Calculated properties

tetragonal LuNi2Si3 (I4/mmm) | r²SCAN | volume: 15 Å³/atom
Ag3Pd3InSb (Imm2), -2.4% biaxial strain in the (010) plane | GGA-PBEsol | volume: 17 Å³/atom
triclinic C20H8F2Mn2O8S2 (P-1) | rVV10 | volume: 13 Å³/atom
tetragonal PbHgSe2 (P4/mmm) | PET-OMat-S (machine-learned potential) | volume: 28 Å³/atom
Zr3Ga3Al2 (Pmmm), +0.75% biaxial strain in the (100) plane | HSE | volume: 18 Å³/atom
tetragonal Fe5Pt4Ni (P4/mmm), uniaxial [001] strain of +0.75% | EAM (force field) | volume: 12 Å³/atom
monoclinic Ti3Co2PtSi3 (Cm) | GGA-PBEsol | volume: 14 Å³/atom
orthorhombic CdHg2S2Se (Cmc2_1), at p = 1.5 GPa | Stillinger-Weber (force field) | volume: 25 Å³/atom
tetragonal Hf2CrZn (P4/mmm) | r²SCAN | volume: 17 Å³/atom
orthorhombic lead zirconate, (001) biaxial strain, ε = +2% | PET-OMat-S (machine-learned potential) | volume: 15 Å³/atom [experiment: unstrained PbZrO3 (Pbam): volume 14.27 Å³/atom (100 K, diffraction)]
orthorhombic CaLaCo2Si4 (Amm2) | HSE | volume: 17 Å³/atom
triclinic CuMnO2 (P-1) | SevenNet-0 (machine-learned potential) | volume: 12 Å³/atom [experiment: CuMnO2 (C2/m): volume 11.38 Å³/atom (diffraction)]
Hf2RuAl3 (P63/mmc), +2.4% uniaxial strain along [11-20] | r²SCAN | volume: 17 Å³/atom
tetragonal HfTi4MoSi4 (P4/m), uniaxial [110] strain of +1.2% | MACE-MPA-0 (machine-learned potential) | volume: 15 Å³/atom
Sc4Sb2AsP (P-3m1) | HISS | volume: 22 Å³/atom
orthorhombic Hf2Ga3 (Cmcm), uniaxial [010] strain of +1.5% | GGA-PBEsol | volume: 18 Å³/atom [experiment: unstrained Hf2Ga3 (Fdd2): volume 17.53 Å³/atom (diffraction)]
Ruddlesden-Popper Ba2ZrO4 | r²SCAN | volume: 17 Å³/atom [experiment: volume 17.16 Å³/atom (diffraction)]
HfRh5 (Cmmm) | GGA-PBEsol | volume: 14 Å³/atom
orthorhombic MnFeCo2Ni (Fmm2), (001) biaxial strain, ε = +2.4% | GGA-PBEsol | volume: 11 Å³/atom
tetragonal Mn3Co4Ga (P4/mmm) | SOGGA | volume: 11 Å³/atom
Nb8Mo6FeNi (Fmmm), at 12 GPa | r²SCAN | volume: 15 Å³/atom
Cd5Hg2STe6 (Cm) | r²SCAN | volume: 34 Å³/atom
orthorhombic Fe3CoPtNi7 (Pmmm) | MACE-MPA-0 (machine-learned potential) | volume: 12 Å³/atom
monoclinic C12H12S4 (P2_1/c), at p = 2 GPa | PET-MAD-S 1.6+D3(BJ) (machine-learned potential) (remark: doubtful: the cell isn't fully relaxed) | volume: 9 Å³/atom [experiment: C12H12S4 (P21/c) at ambient pressure: volume 10.66 Å³/atom (296 K, diffraction)]
hexagonal PuIn2 (P6/mmm) | SevenNet-l3i5 (machine-learned potential) (remark: not the ground state) | volume: 24 Å³/atom
cubic KTaO3 (potassium tantalate) (Pm-3m), initial structure: P4mm | GGA-PBEsol | volume: 13 Å³/atom [experiment: volume 12.69 Å³/atom (298 K, diffraction)]
orthorhombic Mo4Ru3Al (Pmmm) | MACE-MPA-0 (machine-learned potential) | volume: 15 Å³/atom
Mg2Hg3Zn2Te7 (R3m) | HSE | volume: 33 Å³/atom
orthorhombic CdAlF5 (Immm) | optB88-vdW | volume: 14 Å³/atom
tetragonal MgMnSi (P4/nmm) | GGA-PBEsol | volume: 15 Å³/atom
triclinic In2SnS5 (P1) | PET-MAD-S 1.6 (machine-learned potential) | volume: 30 Å³/atom
orthorhombic FeCo2Pt5 (Cmmm) | SevenNet-0 (machine-learned potential) | volume: 14 Å³/atom